1. GaAgSeS [#25], (1+1) SL: HSE06 average volume per atom 23.3 Å³/atom
2. SnPbTe2 [#160]: HSE06 average volume per atom 34.9 Å³/atom
3. CuSc2Hf [#123]: BEEF-vdW average volume per atom 20.3 Å³/atom
4. PbTi2 [#63]: PBEsol average volume per atom 18.5 Å³/atom
5. MgSiN2 [#8]: HSE06 average volume per atom 10.6 Å³/atom
6. CoMnSi [#62]: r2SCAN average volume per atom 12.0 Å³/atom [observed: volume = 12.34 Å³/atom (diffraction)]
7. CdMgTe2 [#187], (2+2) SL: LDA average volume per atom 25.8 Å³/atom
8. zircon-type TiSiO4: PBEsol average volume per atom 9.7 Å³/atom
9. RuFeSrBaO6 [#166], (2+2) SL: HSE06 average volume per atom 12.4 Å³/atom
10. MgSrO4 [#5]: MACE-MPA-0 (machine-learned potential) average volume per atom 12.7 Å³/atom
11. 3R-MoS2 [R3m]: r2SCAN+rVV10 average volume per atom 18.0 Å³/atom [observed: volume = 17.68 Å³/atom (diffraction)]
12. CoRhWMo [#47], (1+1) SL: SevenNet-l3i5 (machine-learned potential) average volume per atom 13.9 Å³/atom
13. HfNiGe [P-6m2]: r2SCAN average volume per atom 15.2 Å³/atom
14. Zn5CdS6 [#146]: r2SCAN average volume per atom 20.5 Å³/atom
15. Bi2Se2ICl [#156], (2+2) SL: optPBE-vdW average volume per atom 33.8 Å³/atom
16. NbNaO3 [#99]: WC average volume per atom 12.4 Å³/atom [observed: NbNaO3 (Pbcm): volume = 11.92 Å³/atom (diffraction)]